Calculated properties

According to DFT-PBEsol, Al3Bi2SbO6 (C2/m) has a mean atomic volume of 13.4 Å³ per atom.

According to SevenNet-0 (machine-learned potential), TiTa2Al4 (I4/mmm) (remark: without LO-TO splitting) has an ω_max(Γ) of 368 cm⁻¹.

According to rev-vdW-DF2, hexagonal BN (started as P63/mmc) has a mean atomic volume of 8.9 Å³ per atom. As measured, it has a volume of 9.04 Å³/atom (diffraction).

At the DFT-r2SCAN level, Hf2GaC (R-3m) shows a density of states within about 0.2 eV of the Fermi energy of 0.252 states/eV per atom, an average electron speed at the Fermi level of 6.695 10⁵ m/s, an orientationally averaged unscreened plasma frequency of 4.600 eV, a Drude plasma frequency for light polarized in the basal plane of 5.255 eV, a Drude ħω_p (c-axis component) of 2.870 eV and a directionally averaged resistivity–mean free path product of 16.85 10⁻¹⁶ Ω m².

According to DFT-r2SCAN, W3Rh (Fm-3m) has a density of states within about 0.2 eV of the Fermi energy of 1.438 states/eV per atom, an average electron speed at the Fermi level of 2.852 10⁵ m/s, an orientationally averaged unscreened plasma frequency of 5.467 eV and a directionally averaged resistivity–mean free path product of 6.764 10⁻¹⁶ Ω m².

According to r2SCAN+rVV10, NaCl-type GaP has a density of states within about 0.2 eV of the Fermi energy of 0.503 states/eV per atom and an average electron speed at the Fermi level of 8.140 10⁵ m/s.

According to DFT-PBEsol, Bi3SbO2Se4 (Cm) has a vt (polycrystal) of 1.626 km s⁻¹ and a Debye temperature from elastic constants of 187.8 K.

At the DFT-r2SCAN level, Ba2SrP2O6 (C2/m) shows a density ρ of 4.976 g/cc, a ⟨dNN⟩ of 1.884 angstrom, an a-axis length of 10.50 angstrom, a cell length b of 5.631 angstrom, a unit-cell parameter c of 7.354 angstrom and a β angle of the conventional unit cell of 127.0 degrees.

According to PBEsol+D3(BJ), ordered Al0.6Ga0.4As (Imm2) has a formation enthalpy of -0.32 eV per atom.

According to DFT-r2SCAN, B4N3P (P3m1) has a mean atomic volume of 7.2 Å³ per atom.

At the LDA (VWN) level, Mo2CrS2Se4 (P3m1) (-3% biaxial strain in the (0001) plane, other dimensions held) (remark: not the ground state; doubtful: the gap is so narrow that the bands may be crossed or inverted) shows a computed Eg^dir of 0.072 eV.

According to HSE12s, Ba2Bi2O2Te2S (C2/m) (remark: doubtful) has an electron effective mass of 0.27 mₑ.

At the DFT-PBEsol level, AgPdH3 (P63/mmc) shows a density of states within about 0.2 eV of the Fermi energy of 0.137 states/eV per atom.

According to DFT-PBEsol, GaAlNP (Pmc21) has a wavenumber of the lowest-lying optical phonon at the Brillouin zone centre (negative if imaginary) of 103.4 cm⁻¹.

At the TM level, Ta3Ni (Pm-3n) shows a mean atomic volume of 16.1 Å³ per atom.

According to r2SCAN+rVV10, CaWO4 (P2/c) (-1.6% biaxial strain in the (100) plane) has a computed Eg^dir of 4.071 eV.

According to mBEEF, Sc2InYN4 (Cm) has a computed VBM–CBM gap of 1.51 eV.

At the MACE-MPA-0 (machine-learned potential) level, VCu3 (Pm-3m) (remark: without LO-TO splitting) shows an ω_max(Γ) of 208 cm⁻¹.

According to DFT-PBEsol, ordered Cd0.8Hg0.2Se (I-4) (remark: doubtful) has a κph ∥ c at 300 K of 2.205 W/m·K.

According to HISS, Sc2CuGa3 (P3m1) has a density of states within about 0.2 eV of the Fermi energy of 0.154 states/eV per atom.

At the revTPSS level, LaZnSi (P-6m2) shows a density of states within about 0.2 eV of the Fermi energy of 0.854 states/eV per atom and an average electron speed at the Fermi level of 2.995 10⁵ m/s.

At the r2SCAN+rVV10 level, ordered Ga0.8Al0.2As (R3m) shows a harmonic mean of the directional hole effective masses of 0.142 mₑ.

At the DFT (LDA) level, Hf2NbSi (P4/mmm) shows a density of states within about 0.2 eV of the Fermi energy of 0.719 states/eV per atom and an average electron speed at the Fermi level of 3.693 10⁵ m/s.

At the DFT-HSE06 level, Cs2NaLiZn2O4 (Cm) shows a computed VBM–CBM gap of 3.51 eV.